Simulation summary

At the WC level, w-indium(III) nitride shows a volume per atom of 15 Å³ per atom. In experiments on it, the volume is 15.39 Å³/atom (diffraction).
According to rigid-ion Morse (force field), ilmenite-type ZnGeO3 (R-3) (+1% biaxial strain in the (10-10) plane) has a strain energy per atom of 2.060 meV atom⁻¹ and a mean in-plane normal stress in the tension-positive convention of 3.333 GPa.
At the GGA-PBEsol level, Ga₂B₄N₃P₃ (Cm) shows a unit-cell edge length a of 11.52 angstrom, a unit-cell parameter b of 3.043 angstrom, a c-axis lattice parameter of 7.545 angstrom, a theoretical density of 4.152 g cm⁻³, a mean distance to the closest neighbouring atom of 1.766 angstrom and a β (conventional cell) of 106.1 deg.
At the GGA-PBEsol level, Ga2CS (R3m) (remark: without LO-TO splitting) shows a highest-frequency Γ mode without LO–TO splitting of 621 cm^-1.